## AlCuMo3Nb3 in Pmm2
PET-OMat-S (machine-learned potential) results
cell volume per atom: 16.2 Å^3/atom

## rock-salt CaS in Fm-3m, at 6 GPa
PET-MAD-S 1.6 (machine-learned potential) results
cell volume per atom: 21.3 Å^3/atom
measured: CaS (Fm-3m) at ambient pressure: volume 23.03 Å³/atom (diffraction)

## Ni2GeSi in Pmn2_1, biaxial ε∥ = -2%, (010) plane
GGA-PBE results
cell volume per atom: 12.8 Å^3/atom

## Al2InAs3 in P3m1
MACE-MPA-0 (machine-learned potential) results
cell volume per atom: 25.2 Å^3/atom

## AlGaAs2 in P3m1, biaxial ε∥ = +1.5%, (0001) plane
GFN1-xTB (tight binding) results
cell volume per atom: 23.3 Å^3/atom

## Y6ZnInC2 in P4/mmm
MACE-MPA-0 (machine-learned potential) results
cell volume per atom: 23.4 Å^3/atom

## δ-AuSn in P63/mmc
GGA-PBEsol results
cell volume per atom: 22.5 Å^3/atom
measured: volume 22.35 Å³/atom (diffraction)

## GaSc3N4 in P4/mmm
r²SCAN results
cell volume per atom: 11.0 Å^3/atom